DFT results

| crystal | symmetry | system | method | remark | result | expt. |
|---|---|---|---|---|---|---|
| Co₂Al₂GaSi | No. 74 | - | PBEsol | - | formation energy -0.4 eV/atom | - |
| BaCaPCl | No. 160 | - | r2SCAN | without LO-TO splitting | highest Γ-point phonon frequency 254 cm-1 | - |
| MgB2GeO6 | R-3 | - | AFQMC | - | cohesive energy per atom 5.957 eV/atom | - |
| InAl₂B₂As₅ | No. 160 | strained +2.25% in shear between [112̄0] and [0001] | PBEsol | - | total energy per atom referenced to zero strain 1.132 meV per atom; τ 0.804 GPa | - |
| PbGe₇ | No. 25 | - | PET-OMat-S (machine-learned potential) | - | cell volume per atom 26 Å3/atom | - |
| In₅NP₄ | No. 82 | - | GFN1-xTB (tight binding) | - | isotropic shear modulus μ (Hill approximation) 25.96 GPa; Hill-averaged Young's modulus 68.94 GPa; c11 96.36 GPa; c12 49.18 GPa; c13 54.68 GPa; c33 91.06 GPa | - |
| Li3HF2 | P-3m1 | - | MS0 | - | formation energy -2.2 eV/atom | - |
| Ga₄PAs₂Sb | No. 82 | uniaxially strained by -3% along [110], zero transverse strain | PBEsol | - | lowest zone-center optical phonon frequency (negative if imaginary) 66.32 cm-1 | - |
| MgZn₅O₆ | No. 157 | - | PBEsol | - | theoretical bandgap 1.1 eV | - |
| Li₂TlI₃ | No. 115 | pressurized to 3 GPa | SCAN | - | cell volume per atom 30 Å3/atom | - |
| ThSi2-type YSi₂ | - | - | rMS-RPBEl | - | cell volume per atom 19 Å3/atom | YSi2 (P6/mmm): volume 17.71 Å³/atom (diffraction) |
| GeSi₂ | No. 164 | +3% (0001) biaxial strain, out-of-plane dimension fixed | evGW0@r2SCAN | - | theoretical E_g^dir 1.335 eV | - |
| Li₂GaF₅ | No. 123 | - | r2SCAN | - | lowest zone-center optical phonon frequency (negative if imaginary) -278.8 cm-1; average electronic part of the relative permittivity 1.862; n_avg (long-wavelength limit, mean over directions) 1.364; linear birefringence (e-ray index minus o-ray index) 0.027 | - |
| LiLuC₂O₆ | No. 148 | uniaxial [0001] strain of +2.4% | PBEsol | - | lowest zone-center optical phonon frequency (negative if imaginary) 86.07 cm-1; average electronic part of the relative permittivity 3.034; n_avg (long-wavelength limit, mean over directions) 1.742; linear birefringence (e-ray index minus o-ray index) -0.233 | - |
| Sc₂AlN₃ | No. 10 | - | r2SCAN | - | bulk elastic modulus 223 GPa | - |
| Mg₄Cd₂TeSe₅ | No. 1 | - | r2SCAN | - | formation energy -1.2 eV/atom | - |
| SrC₂N₂Se₂ | No. 15 | - | PET-OMat-S (machine-learned potential) | - | lowest zone-center optical phonon frequency (negative if imaginary) 47.23 cm-1 | - |
| CdZn₄Se₅ | No. 160 | ε_biax = -1.5% in the (0001) plane | r2SCAN+D3(BJ) | - | cell volume per atom 23 Å3/atom | - |
| Au5Pd | P4/mmm | - | WC | - | average DOS within approximately ±0.2 eV of the Fermi level 0.344 states/eV per atom | - |
| Ca₃SbBr₃ | No. 221 | - | r2SCAN | - | cell volume per atom 33 Å3/atom | - |
| Ga₂Al₃P₅ | No. 5 | - | r2SCAN | - | average distance from the P site to its 4 nearest neighbors 2.366 angstrom | - |
| RuNi2AgAl4 | P4/mmm | - | r2SCAN | - | theoretical bandgap 0.0 eV | - |
| CsYS₂ | No. 166 | - | r2SCAN50 | - | theoretical bandgap 5.5 eV | - |
| Si₇C | No. 115 | - | GFN1-xTB (tight binding) | - | cell volume per atom 19 Å3/atom | - |
| CsScO₂ | No. 194 | - | HSE06 | - | electron band mass 0.42 m_e | - |
| SrBaO₄ | No. 12 | - | PBEsol | - | electron band mass 0.58 m_e | - |
| Sc₂GaAlN₄ | No. 99 | - | r2SCAN | doubtful | electron band mass 0.28 m_e | - |
| CoAgTe₄ | No. 10 | pressurized to 1 GPa | PBEsol | - | average DOS within approximately ±0.2 eV of the Fermi level 0.544 states/eV per atom | - |
| Ca₂FeAgO₆ | No. 148 | - | PBEsol | - | cell volume per atom 11 Å3/atom | - |
| L12 NiAu₃ | - | - | OFR2 | - | average DOS within approximately ±0.2 eV of the Fermi level 0.741 states/eV per atom; ΔE (vs. P4/mmm phase) 54.56 meV per atom | - |
| HfYB₄ | No. 47 | - | PBEsol | - | formation energy -0.8 eV/atom | - |
| Sn₂TaNbO₇ | No. 8 | - | mBEEF | - | theoretical E_g^dir 2.087 eV | - |